DFT results

According to r2SCAN, Mn₂FeO₃ in Ibam has a B_0 of 115 GPa.
According to r2SCAN+rVV10, ZnGe3Sb2 in Pmma has a B_0 of 59 GPa.
At the r2SCAN level, RaRuO₃ in Pm3̄m shows a B_0 of 163 GPa.
At the r2SCAN+rVV10 level, RbLiAg₂Cl₄ in I222 shows a B_0 of 22 GPa.
According to r2SCAN, Ca₂Sb₂O₇ in Imma has a B_0 of 156 GPa. As measured, it has a bulk modulus of 154.6 GPa (295 K, high-pressure X-ray diffraction to 9.23 GPa).
At the r2SCAN level, Li₂CdGe in P3̄m1 shows a B_0 of 41 GPa.
At the r2SCAN level, OsSb2O6 in C2/c shows a B_0 of 99 GPa.
According to PBEsol, CoRhGe in Pnma has a B_0 of 214 GPa.
At the r2SCAN level, YZrSiO₄(PO₄) in I4̄m2 shows a B_0 of 194 GPa.
At the r2SCAN level, HgMnS₂ in C2/m shows a B_0 of 37 GPa.
According to r2SCAN, FeRu₂B in P6̄m2 has a B_0 of 250 GPa.
According to r2SCAN+U, RbTlFeCrVO₅(PO₄) in Pnma has a B_0 of 45 GPa.
At the r2SCAN+rVV10 level, Cr₆Se₂S₇ in Cc shows a B_0 of 93 GPa.
According to r2SCAN, ScVN2 in I41/amd has a B_0 of 237 GPa.
According to r2SCAN, Li₂Fe₃N₃ in Cm has a B_0 of 126 GPa.
At the r2SCAN level, SrMg₂Sb₂ in P3̄m1 shows a B_0 of 41 GPa.
At the r2SCAN+rVV10 level, MoCuGeP3 in P3m1 shows a B_0 of 117 GPa.
According to r2SCAN, Nb₆BiSb in F4₁32 has a B_0 of 174 GPa.
According to r2SCAN+U, double perovskite Ca₂FeSbO₆ has a B_0 of 170 GPa.
At the r2SCAN+rVV10 level, Zn₂SnSbAsTe in P3m1 shows a B_0 of 53 GPa.
According to r2SCAN, Sr₃Ca₅Mn₈O₂₄ in Pmc2₁ has a B_0 of 196 GPa.
According to PBEsol, Zr₆Co₂C₅N in Pmmm has a B_0 of 219 GPa.
According to r2SCAN+rVV10, Mo5O14Cl2 in Cm has a B_0 of 39 GPa.
According to r2SCAN, La₆Gd₂O₁₁ in P3̄m1 has a B_0 of 103 GPa.